Simulation summary

B2 IrAl, 1.5 GPa; r2SCAN meta-GGA (remark: doubtful); density of states within about 0.2 eV of the Fermi level 0.228 states/eV per atom
WMoSTe3 in Imm2, biaxially strained by -1% in the (010) plane; rev-vdW-DF2; computed band gap 0.39 eV
CoPtPdMn in Pmmm; DFT (PBEsol) (remark: not the ground state); density of states within about 0.2 eV of the Fermi level 1.198 states/eV per atom; mean Fermi velocity 2.832 10⁵ m/s; spin polarisation near the Fermi level -33.85 %; largest spin moment on one atom 3.531 μB
Ru2Ni in P-62m; PET-OMat-S (machine-learned potential) (remark: without LO-TO splitting); top optical phonon 261 cm⁻¹
ordered Hg0.5Zn0.5S in P3m1, biaxially strained by +3% in the (11-20) plane; Stillinger-Weber (force field); volume 22.9 Å³ per atom
Hf2TiNb3N6 in P3m1; DFT-LDA; energy of formation -1.82 eV per atom
trigonal lithium metaniobate, biaxially strained by -1.5% in the (0001) plane; PET-MAD-S 1.6 (machine-learned potential) (remark: without LO-TO splitting); top optical phonon 869 cm⁻¹ [lab value: unstrained LiNbO3 (R-3): highest zone-centre phonon = 738 cm⁻¹ (powder, Raman scattering)]
ordered Hf0.25Ti0.75O2 in Immm; PET-OMat-S (machine-learned potential); volume 11.2 Å³ per atom
ordered Ta0.375Nb0.625C in P3m1; DFT (PBE); density of states within about 0.4 eV of the Fermi level 0.745 states/eV per atom
LaTiO3 in P3m1; DFT (PBEsol); density 6.054 g/cm³; mean distance to the nearest neighbour 2.148 Å; lattice constant a 3.629 Å; lattice constant c 5.645 Å; mean distance from the Ti site to its 4 nearest neighbours 2.061 Å
HfSn3O8 in C222; DFT (PBEsol); lowest optical phonon at the zone centre (negative if imaginary) 97.88 cm⁻¹; mean electronic relative permittivity 4.151; long-wavelength refractive index (mean over directions) 2.037
Ce2GaSb4As in I4mm, -3.6% biaxial strain in the (001) plane, other dimensions held; r2SCAN meta-GGA (remark: doubtful); density of states within about 0.2 eV of the Fermi level 0.823 states/eV per atom